Benchmark for NaPd3O4 (Pm-3n)

Lattice constant a. Calculations give 5.672 Å with r2SCAN and 5.728 Å with PBE. In the lab it is 5.648 Å (cubic NaPt3O4 type, powder, diffraction).